| compound | space group | system | experiment | theory | remark | result |
|---|---|---|---|---|---|---|
| MoGe | P213 | - | - | DFT (r2SCAN) | - | lowest Γ-point phonon frequency excluding acoustic modes (imaginary reported as negative) 103.0 1/cm |
| TiNi5Sb | P4/mmm | on the lattice of TiPd5Sb | - | WC | - | DOS near EF (about ±0.2 eV) 0.621 states/eV per atom |
| ZnGa2S2Te2 | P1 | - | - | PBEsol+U | - | electron effective mass 0.16 mₑ |
| Pd3Zr3TiHf2Mg3 | No. 35 | - | - | DFT-PBEsol | doubtful: it relaxed to a cell whose proportions differ from the given one's by over 8% | bulk modulus 95 GPa |
| Sn4Ir4CuZn | No. 12 | - | - | optPBE-vdW | - | DOS near EF (about ±0.4 eV) 0.499 states/eV per atom; energy relative to the composition-weighted average of ZnIr2Sn2 and CuIr2Sn2 in their P-3m1 forms -0.375 meV/atom |
| KSbS | No. 11 | - | - | DFT (r2SCAN) | - | lowest Γ-point phonon frequency excluding acoustic modes (imaginary reported as negative) 25.44 1/cm |
| ZrWS2Se2 | No. 156 | +1.6% biaxial strain parallel to (0001), zero out-of-plane strain | - | GFN1-xTB (tight binding) | doubtful: it relaxed to a cell whose proportions differ from the given one's by over 8% | lowest Γ-point phonon frequency excluding acoustic modes (imaginary reported as negative) 19.27 1/cm |
| ε-InSe | No. 187 | [1-100], [0001] shear strain component = +1.12% | unstrained InSe (P-6m2): band gap = 1.31 eV (4 K, near-band-edge photoluminescence peak) | r2SCAN+D3(BJ) | - | calculated VBM–CBM gap 0.83 eV |